DFT results

a Fe2NiB(110) slab (space group Pnma) was studied in r2SCAN, where its work function equals 4.62 eV.

Li2Mn3O7 (space group P-1) was studied in r2SCAN+U, where its volume equals 9.9 Å³ per atom.

The (11-22) surface of NbMn2 (space group P63/mmc) was studied in r2SCAN, where its surface energy equals 2.28 J/m².

MgInAlS4 (space group I-4) was studied in HSE06, where its calculated band gap equals 3.63 eV.

Within the RPA on formation and cohesion (on r2SCAN's orbitals), BaSrCa2Si2O8 (space group P-3) is found to have a cohesive energy by the RPA of 5.76 eV per atom and a formation energy by the RPA of -3.26 eV per atom.

Within PBE0, SmCrTeO6 (space group P-31c) (remark: 4f moments left out) is found to have a largest atomic moment of 2.44 μB, a magnetisation of 0.00 T and a lead of parallel spins over the best other order of -4 meV per magnetic atom.

Within r2SCAN, GdHg3 (space group P63/mmc) is found to have a shear modulus of 17 GPa and a Young's modulus of 47 GPa.

Within a search for hops corrected in HSE06 (with a learned potential, which alone relaxed some or all structures), ilmenite NaSbO3 (space group R-3) (ion: Na, by: vacancy, directions: 1) is found to have a migration barrier for Na by vacancies along the easiest path, by HSE06 of 0.37 eV.

Within r2SCAN+U, Ni2Ge3O8 (space group Cmce) is found to have a bulk modulus of 174 GPa.

Within r2SCAN+rVV10, an AlSiCN(10-10) slab (space group P3m1) (remark: may be polar) is found to have a surface energy of 3.00 J/m².

GeV3O9 (space group P-1) was studied in r2SCAN+U, where its density equals 3.53 g/cm³ and its energy above competing phases equals 39 meV/atom.

SbB3O6 (space group C2) was studied in r2SCAN, where its density equals 3.76 g/cm³, its energy above competing phases equals -26 meV/atom and its cohesive energy equals 6.10 eV/atom.

Ag2CdSnSe3S (space group Cm) was studied in G₀W₀@r2SCAN (with r2SCAN's spin-orbit coupling added), where its calculated least direct gap by G0W0 with spin-orbit coupling equals 0.70 eV and its calculated excess of the least direct gap over the band gap by G0W0 with spin-orbit coupling equals 0.00 eV.

Within HSE06+MBD-FI, zirconium chloride (space group P2/c) (scheme: MBD-FI, parts: chains) is found to have a binding energy of chains in HSE06+MBD-FI of 93 meV/Å.

chalcopyrite AgInS2 (space group I-42d) was studied in HSE06, where its calculated least direct gap equals 1.47 eV and its calculated band gap with spin-orbit coupling equals 1.46 eV. In experiments on AgInS2 (I-42d), the band gap is 1.87 eV (300 K) and the band gap is 1.9 eV (chalcopyrite, 298 K, low-temperature form).

rock-salt tantalum(III) nitride was studied in r2SCAN, where its bulk modulus equals 354 GPa. In experiments on TaN (P-6m2), the bulk modulus is 369 GPa (powder, synchrotron XRD in a diamond anvil cell to 41 GPa).

double perovskite bismuth nickel manganese oxide (space group P21/c) was studied in PBEsol+DMFT at 600 K, where its magnetic ions' share of the states at the poorer edge of the gap by DMFT, taken as 0 if there is no gap or a wide band sets it equals 40 %.

YTi2O5 (space group Pmn21) was studied in r2SCAN+U, where its largest atomic moment equals 0.59 μB and its magnetisation equals 0.00 T.

Within r2SCAN, Ba2AgInO4 (space group P4/mmm) is found to have a bulk modulus of 88 GPa.

Within r2SCAN, the (10-12) surface of Cr4AlGeC2 (space group P-6m2) is found to have a surface energy of 1.70 J/m².

a Ca5Sb3O(213) slab (space group I4/mcm) was studied in r2SCAN, where its surface energy equals 0.70 J/m².

Within r2SCAN+DMFT at 600 K with a fixed double counting, paramagnetic, trititanium aluminide (space group P63/mmc) is found to have a paramagnet's gap by DMFT of 0.0 eV, a mass enhancement by DMFT of 1.20, an electronic heat capacity coefficient γ by DMFT, per formula unit of 6.3 mJ/(mol K²), an instantaneous local moment by DMFT of 1.638 μB and a lasting local moment by DMFT of 0.12 μB. Experimentally, it has a band gap of 0 eV (metallic, no gap).

a ScCu2Si2(112) slab (space group I4/mmm) was studied in r2SCAN, where its surface energy equals 1.50 J/m².

YCu (space group Cmcm) was studied in r2SCAN, where its shear modulus equals 16.4 GPa and its Young's modulus equals 46 GPa.